Computed values

* rock salt strontia (space group Fm3̄m, cubic), -1.6% biaxial strain in the (001) plane: r2SCAN meta-GGA energy relative to the unstrained cell 6.041 meV/atom, mean in-plane stress, positive in tension -3.673 GPa
* Au₂ZnCl₄ (space group I4̄2m, tetragonal): HSE06 hybrid DFT mean electron mass 0.34 m_e
* FeBiO₄ (space group Cmmm, orthorhombic): HISS volume 11.7 Å³/atom
* ScRhCu2 (space group P4/mmm): GGA-PBEsol lowest optical phonon at the zone centre (negative if imaginary) 158.9 cm⁻¹
* Sr₂RuGa (space group R3m, rhombohedral), -0.75% biaxial strain in the (0001) plane: r2SCAN+rVV10 volume 32.1 Å³/atom
* Rb2SeCl4I2 (space group I4/mmm): r2SCAN+D4 (remark: doubtful: it includes the strain energy of another functional's geometry) energy of formation -1.23 eV/atom
* In₂GaP₃ (space group I4̄m2, tetragonal), at 8 GPa: r2SCANh calculated band gap 2.21 eV
* Ba₂SrMg₂P₄ (space group C2/m, monoclinic): GGA-PBEsol (remark: doubtful: the gap is so narrow that the bands may be crossed or inverted) calculated band gap 0.06 eV
* TlInPd₂F₆ (space group Fm3̄m, cubic): SevenNet-0 (machine-learned potential) energy of formation -1.35 eV/atom
* NaScTe₂ (space group P6₃/mmc, hexagonal): r2SCAN meta-GGA lowest optical phonon at the zone centre (negative if imaginary) 21.12 cm⁻¹, mean electronic relative permittivity 7.878, long-wavelength refractive index (mean over directions) 2.807
* RbK2NaBr4 (space group P2/m), -1.5% biaxial strain in the (001) plane: r2SCAN meta-GGA energy relative to the unstrained cell 1.162 meV/atom, mean in-plane stress, positive in tension -0.358 GPa
* Mg₂ZnC₃N₆ (space group C2/m, monoclinic), at 16 GPa: BEEF-vdW volume 9.6 Å³/atom
* RbCaSbCl₆ (space group P312, trigonal): r2SCAN0 calculated smallest direct gap 5.355 eV
* GaAl₄BP₆ (space group Cm, monoclinic): GGA-PBEsol mean electron mass 0.38 m_e
* rock-salt ScS (space group Fm-3m), -0.75% uniaxial strain along [001]: optB86b-vdW (remark: without LO-TO splitting) top optical phonon 336 cm-1
* La₂AgNiSb₂ (space group P6̄m2, hexagonal): GGA-PBEsol volume 24.6 Å³/atom
* InGaB₂P₃Sb (space group Cm, monoclinic), on the lattice of InGaB2As3Sb: r2SCAN meta-GGA (remark: without LO-TO splitting) top optical phonon 615 cm-1
* CdSnPAs (space group R3m, rhombohedral): GGA-PBEsol bulk modulus 56 GPa
* L10 VIr: OFR2 volume 13.5 Å³/atom; vs measured: volume 14.00 Å³/atom (diffraction)
* SnCGeSi₅ (space group Pmm2, orthorhombic): PET-OMat-S (machine-learned potential) volume 19.4 Å³/atom
* Cs₂CdCl₂Br₂ (space group I4/mmm, tetragonal): PBE0 elastic constant C33 26.35 GPa, elastic constant C44 3.77 GPa, Poisson's ratio (Hill average) 0.308, longitudinal speed of sound in a polycrystal 2.506 km/s, transverse speed of sound in a polycrystal 1.320 km/s, elastic Debye temperature 132.3 K
* Pb₃SnS₄ (space group R3̄m, rhombohedral): r2SCAN meta-GGA lowest optical phonon at the zone centre (negative if imaginary) -39.57 cm⁻¹
* Zr2TeSe (space group Imma): GGA-PBEsol (remark: doubtful: it relaxed to a cell whose proportions differ from the given one's by over 8%) energy of formation -1.10 eV/atom
* ZrV₃C₄ (space group Pm3̄m, cubic), on the lattice of ZrTa3C4: GGA-PBEsol mean distance to the nearest neighbour 2.245 Å, mean distance from the V site to its 6 nearest neighbours 2.245 Å
* MgZr2Rh (space group P4mm), at 6 GPa: optB86b-vdW density of states within about 0.2 eV of the Fermi level 0.475 states/eV per atom, mean Fermi velocity 4.157 10⁵ m/s
* LaYSiSe (space group R3m, rhombohedral): GGA-PBEsol lowest optical phonon at the zone centre (negative if imaginary) 113.6 cm⁻¹
* Ir₂CoGa (space group P4/mmm, tetragonal): r2SCAN meta-GGA (remark: not the ground state) density of states within about 0.2 eV of the Fermi level 0.502 states/eV per atom, mean Fermi velocity 4.246 10⁵ m/s, spin polarisation near the Fermi level -53.46 %, largest spin moment on one atom 2.362 μB
* AgZn₂GaSe₄ (space group I4̄2m, tetragonal), +1.2% uniaxial strain along [110]: Hartree-Fock energy relative to the unstrained cell 0.736 meV/atom, uniaxial stress, positive in tension 0.744 GPa
* TiCo₃Al₂ (space group P4/mmm, tetragonal): r2SCAN meta-GGA (remark: doubtful) volume 12.0 Å³/atom
* MgCd2O3 (space group Cc): HSE12 calculated smallest direct gap 2.434 eV
* Ta₄Nb₃ (space group R3̄m, rhombohedral): r2SCAN meta-GGA resistivity from phonons at 300 K (in the basal plane) 19.48 μΩ cm, resistivity from phonons at 300 K (along c) 20.03 μΩ cm, electron-phonon coupling constant λ 1.156, electrons' mean free path at 300 K 2.698 nm
* HfZr₃Ge₂N₂ (space group P3m1, trigonal), on the lattice of HfZr3Sn2N2: GGA-PBEsol resistivity from phonons at 300 K (in the basal plane) 20.47 μΩ cm, resistivity from phonons at 300 K (along c) 59.88 μΩ cm, electron-phonon coupling constant λ 0.642, electrons' mean free path at 300 K 4.889 nm